compound, symmetry, system, method, remark, result, measured
Nb3Ta2TiN6, P3m1, "chlorine on the nitrogen site (site 5 of 6), Cl doping level: 16.7%", r2SCAN meta-GGA, -, electronic density of states near the Fermi level (within about 0.4 eV) 0.352 states/eV per atom, -
hexagonal Li3P, P63/mmc, "Ge substituting for P, under +2% of biaxial strain in the (0001) plane, 5.56% Ge", r2SCAN+D3(BJ)-ATM, -, highest spin moment of any atom 0.175 Bohr magnetons, -
4H-Ag, P63/mmc, "(0001) surface, film 11.8 angstroms in thickness", PW91, doubtful: it includes the strain energy of another functional's geometry, γ_surf 0.66 J/m², Ag (Fm-3m): mean surface energy 1.14 J/m²
WMo2S2Se4, Cm, -, HSE06@PBE, -, calculated lowest direct band-gap energy E_dir 1.729 eV, -
RbC8, P6/mmm, "(10-10) surface, film 4.3 angstroms in thickness", DFT-LDA, -, vacuum work function 4.58 eV, -
MoTiN, I41md, "(1 1 0) surface, film 4.4 angstroms in thickness", MACE-MPA-0 (machine-learned potential), -, γ_surf 2.36 J/m², -
β-AuTi3, Pm-3n, "platinum on the gold site, substitution level 1/8", DFT (PBEsol), -, ΔE_sub -1.00 eV, -
Cd2SSe, P4/nmm, "(1 0 0) surface, film 4.0 angstroms in thickness", DFT (PBEsol), -, EA 4.33 eV, -
pyrite-type SnO2, Pa-3, -, DFT (PBEsol), -, volume 11.7 Å3/atom, SnO2 (P42/mnm): volume 11.91 Å³/atom (diffraction)
rock-salt ScN, -, -, PET-OMAD-S (machine-learned potential), -, volume 11.1 Å3/atom, volume 11.46 Å³/atom (diffraction)
TaS2, -, "free-standing 2D crystal, +4% in-plane biaxial strain", HSE06 hybrid DFT, -, vacuum work function 6.14 eV, -
PbCdTe2, R-3m, -, optB86b-vdW, doubtful, electronic density of states near the Fermi level (within about 0.4 eV) 0.144 states/eV per atom, -